Calculated properties

1. carbon dioxide [Cmce], at p = 0.5 GPa: HSE06+D3 bulk elastic modulus 11 GPa; vs experiment: CO2 (Pa-3) at ambient pressure: bulk modulus = 8 GPa (from measured speeds of sound)
2. Ti$_{2}$Ni$_{4}$ZnAl [P-3m1], ε_[1-100] = -2.4%, uniaxial: PET-OMat-S (machine-learned potential) energy relative to the unstrained structure 4.098 meV/atom, uniaxial stress (+ tensile, − compressive) -4.211 GPa
3. CoCu$_{5}$ [P2/m]: DFT-LDA near-Fermi-level density of states (DOS, window half-width ≈ 0.2 eV) 0.553 states/eV per atom, near-E$_{F}$ spin polarization -37.40 %, maximum site-projected spin moment 1.170 μ_B
4. Mg$_{2}$Hg$_{2}$S$_{3}$Te [Pmmm]: PET-OMat-S (machine-learned potential) volume per atom 22.2 Å³/atom
5. cubic germanium monosulfide [Fm-3m]: GGA-PBEsol volume per atom 19.0 Å³/atom; vs experiment: GeS (Pnma): volume = 20.48 Å³/atom (diffraction)
6. Sc$_{2}$Pd$_{3}$ZnSi$_{4}$ [P-4m2], at the lattice parameters of Y$_{2}$Pd$_{3}$ZnSi$_{4}$: PBEsol+SOC near-Fermi-level density of states (DOS, window half-width ≈ 0.2 eV) 0.347 states/eV per atom
7. magnesium hafnate [P4mm]: r2SCAN+D3(BJ) volume per atom 13.4 Å³/atom
8. Hf$_{3}$PtSe$_{8}$ [P1], -3% isotropic strain within the (001) plane: HSE06+D3 (remark: doubtful: two programs disagree under rev-vdW-DF2) c-axis length 11.80 Å, strain along the (001) plane normal 2.198 %
9. FrK$_{2}$AgAu$_{2}$Bi$_{2}$ [C2/m]: HSE calculated band gap 1.28 eV
10. ZrAu$_{3}$ [Pmmn]: HSE formation energy from the elements -0.53 eV/atom
11. CdHg$_{3}$STe$_{3}$ [Amm2], at the lattice parameters of MgHg$_{3}$STe$_{3}$: N12 bulk elastic modulus 43 GPa
12. PbCdSnTe$_{3}$ [P3m1], (0001)-plane biaxial strain: +3.6%, cell clamped out of plane: DFT-LDA calculated minimum direct energy gap 0.759 eV
13. Ba2UP2O10 [C2/m], +2.25% biaxial strain in the (100) plane, other dimensions held: DD-PBE0 calculated minimum direct energy gap 6.287 eV
14. In$_{3}$GaAl$_{2}$As$_{6}$ [Cm], (001)-plane biaxial strain: +2.4%, cell clamped out of plane: GGA-PBEsol median photon energy of the optical transitions 2.928 eV, energy relative to the unstrained structure 12.25 meV/atom, average in-plane stress (tensile positive) 3.192 GPa
15. Ti$_{2}$Ni$_{3}$Cu$_{3}$ [R32]: GGA-PBEsol formation energy from the elements -0.28 eV/atom
16. Ca$_{2}$TeF$_{2}$ [P-3m1], -0.5% isotropic strain within the (11-20) plane: vdW-DF2 electron effective mass 0.48 m₀